Simulation summary

Crystal, Space group, System, Theory, Remark, Result, measured
H3Se2, #1, -, HSE06+D3, doubtful: two programs disagree under rev-vdW-DF2, a-axis length 4.467 angstrom, -
Y2C3N6, #12, -1.2% isotropic strain within the (001) plane, r²SCAN, -, a-axis length 14.12 angstrom; lattice parameter b 3.729 angstrom; cell parameter along the c axis 5.244 angstrom; ρ_calc 3.599 g cm⁻³; mean distance to the closest neighbouring atom 1.425 angstrom; smallest first-neighbour distance of carbon 1.209 angstrom, -
Cu3LaO4, #223, at p = 12 GPa, r²SCAN, -, a-axis length 5.622 angstrom; ρ_calc 7.356 g cm⁻³; mean distance to the closest neighbouring atom 2.043 angstrom; smallest first-neighbour distance of lanthanum 2.434 angstrom; longest La–X distance (X = first-shell neighbor) 2.434 angstrom; dilatation ΔV/V -6.128 %, -
C7H8N4Te, P21, -, HSE06+D3, -, a-axis length 4.505 angstrom; lattice parameter b 5.685 angstrom; cell parameter along the c axis 17.49 angstrom; ρ_calc 2.046 g cm⁻³; mean distance to the closest neighbouring atom 1.207 angstrom; lattice parameter β (conventional cell) 88.74 degrees, -
wolframite-type TaGaO4, -, -1% isotropic strain within the (010) plane, HSE, -, a-axis length 4.550 angstrom; lattice parameter b 5.626 angstrom; cell parameter along the c axis 4.914 angstrom; ρ_calc 8.309 g cm⁻³; mean distance to the closest neighbouring atom 1.920 angstrom; smallest first-neighbour distance of oxygen 1.892 angstrom, "TaGaO4 (P2/c): a = 4.594, b = 5.572, c = 4.968 Å (powder XRD, on the paper's own axes)"
MgAu4Ca5, #123, -2.4% uniaxial strain parallel to [001], r²SCAN, -, a-axis length 3.676 angstrom; cell parameter along the c axis 18.34 angstrom; ρ_calc 6.784 g cm⁻³; mean distance to the closest neighbouring atom 3.137 angstrom; smallest first-neighbour distance of gold 3.081 angstrom; longest Au–X distance (X = first-shell neighbor) 3.163 angstrom, -
PtNiTe10, #12, +2% isotropic strain within the (001) plane, r²SCAN, -, a-axis length 10.62 angstrom; lattice parameter b 8.303 angstrom; cell parameter along the c axis 9.834 angstrom; ρ_calc 6.989 g cm⁻³; mean distance to the closest neighbouring atom 2.723 angstrom; smallest first-neighbour distance of nickel 2.589 angstrom, -
Sc5CuSe6S2, R3m, +1% biaxial strain in the (0001) plane, HSE, -, a-axis length 7.825 angstrom; cell parameter along the c axis 18.89 angstrom; ρ_calc 4.110 g cm⁻³; mean distance to the closest neighbouring atom 2.517 angstrom; smallest first-neighbour distance of scandium 2.455 angstrom; longest Sc–X distance (X = first-shell neighbor) 2.758 angstrom, -
Ni5Ag3In4, P3m1, +1.5% uniaxial strain along [11-20], r²SCAN, -, a-axis length 4.369 angstrom; cell parameter along the c axis 11.08 angstrom; ρ_calc 9.630 g cm⁻³; mean distance to the closest neighbouring atom 2.636 angstrom; smallest first-neighbour distance of silver 2.620 angstrom; longest Ag–X distance (X = first-shell neighbor) 3.309 angstrom, -
orthorhombic Sr2Si, #62, -, r²SCAN, -, a-axis length 8.132 angstrom; lattice parameter b 5.147 angstrom; cell parameter along the c axis 9.581 angstrom; ρ_calc 3.367 g cm⁻³; mean distance to the closest neighbouring atom 3.204 angstrom, "a = 8.13, b = 5.16, c = 9.54 Å (diffraction, on the paper's own axes)"
Cu2SrO2, #141, -, HSE, -, a-axis length 5.498 angstrom; cell parameter along the c axis 9.834 angstrom; ρ_calc 5.513 g cm⁻³; mean distance to the closest neighbouring atom 1.968 angstrom; smallest first-neighbour distance of oxygen 1.846 angstrom; longest O–X distance (X = first-shell neighbor) 1.846 angstrom, "a = 5.48, c = 9.82 Å, density 5.54 g/cm³ (single crystal, X-ray density, X-ray diffraction)"
BaSrNb4O12, P2/m, -1.2% biaxial strain in the (100) plane, r²SCAN, -, a-axis length 6.114 angstrom; lattice parameter b 3.827 angstrom; cell parameter along the c axis 10.37 angstrom; ρ_calc 5.396 g cm⁻³; mean distance to the closest neighbouring atom 1.980 angstrom; smallest first-neighbour distance of niobium 1.864 angstrom, -
monoclinic Cu2SiS3, -, -, HSE, -, a-axis length 6.350 angstrom; lattice parameter b 11.23 angstrom; cell parameter along the c axis 6.300 angstrom; ρ_calc 3.903 g cm⁻³; mean distance to the closest neighbouring atom 2.178 angstrom; lattice parameter β (conventional cell) 107.8 degrees, "a = 5.29, c = 10.156 Å (low-temperature form, 298 K, on the paper's own axes), density 3.63 g/cm³ (low-temperature)"
Ge4SSe2Te, P2/m, at 1.5 GPa, r²SCAN, -, a-axis length 6.866 angstrom; lattice parameter b 3.974 angstrom; cell parameter along the c axis 6.887 angstrom; ρ_calc 5.704 g cm⁻³; mean distance to the closest neighbouring atom 2.777 angstrom, -
Mn23C6, #225, at p = 4.5 GPa, GGA-PBEsol, doubtful, a-axis length 10.19 angstrom; ρ_calc 8.392 g cm⁻³; mean distance to the closest neighbouring atom 2.059 angstrom; smallest first-neighbour distance of carbon 2.016 angstrom; longest C–X distance (X = first-shell neighbor) 2.036 angstrom; dilatation ΔV/V -1.618 %, "Mn23C6 (Fm-3m) at ambient pressure: density 7.53 g/cm³ (X-ray density); Mn23C6 (complex fcc, Fm-3m) at ambient pressure: a = 10.585 Å"
ordered Zn0.5Cd0.5Al2O4, #216, at p = 8 GPa, r²SCAN, -, a-axis length 8.145 angstrom; ρ_calc 5.086 g cm⁻³; mean distance to the closest neighbouring atom 1.914 angstrom; mean distance d_avg of the 4 nearest atoms from the Cd site 2.047 angstrom, -